Simulation summary

Ca4BiAs [I4mm], at 1.5 GPa by GGA-PBEsol → volume 28.3 Å³ per atom
Zn₂Sn₂C₃ [#160] by PET-OMat-S (machine-learned potential) → energy of formation 0.85 eV per atom
ZrN [#194] by optB88-vdW → calculated band gap 0.00 eV [expt.: ZrN (Fm-3m): band gap 0 eV (a metal, no gap)]
In5PAs4 [R3m] by GFN1-xTB (tight binding) (remark: without LO-TO splitting) → top optical phonon 337 cm⁻¹
chalcopyrite CuInS₂ [#122], uniaxial strain ε = +1.5% along [110] by GGA-PBEsol → mean transverse strain -0.503 %
B₂NP [#156] by GGA-PBEsol → volume 8.6 Å³ per atom
HgCd₂S₂Se [#156], -0.8% equibiaxial strain in (0001) by HSE → calculated band gap 1.17 eV
YGa₂N₃ [#164] by GGA-PBE → elastic Debye temperature 490.5 K
Ba3CoO4F [I4/mcm] by r²SCAN → net moment 0.00 μB per atom
fcc Co by r²SCAN → density of states within about 0.2 eV of the Fermi level 0.657 states/eV per atom, mean Fermi velocity 5.416 10⁵ m/s, spin polarisation near the Fermi level -60.72 %, largest spin moment on one atom 1.938 μB [expt.: Co (cubic close-packed (fcc), nanocrystalline, Fm-3m): ordered moment 1.8 μB (film, 21.6 nm, for Co, 300 K, SQUID magnetometry)]
NaLaMoO₅ [#129] by GGA-PBEsol (remark: without LO-TO splitting) → top optical phonon 874 cm⁻¹
β-Sn by PBE+SOC → density of states within about 0.2 eV of the Fermi level 0.461 states/eV per atom, mean Fermi velocity 12.66 10⁵ m/s
Zr₂NbN₃ [#139], uniaxial strain ε = +1% along [001] by SevenNet-0 (machine-learned potential) → volume 12.0 Å³ per atom
ScNb₂Co₅B₂ [#65] by GGA-PBE → calculated gap between filled and empty bands at the mesh's k-points, which can be wider than the band gap (0 if under 0.1 eV) 0.00 eV
ordered Si₀.₅Ge₀.₅ [#166], uniaxial strain ε = +3% along [112̄0] by PET-MAD-S 1.6 (machine-learned potential) (remark: without LO-TO splitting) → top optical phonon 483 cm⁻¹ [expt.: Si0.5Ge0.5 (diamond-type random alloy, Fd-3m): highest zone-centre phonon 490 cm⁻¹ (film, 300 K, Raman scattering)]
Hf3SiO8 [Cmmm], Pmmn order by GGA-PBE → volume 11.5 Å³ per atom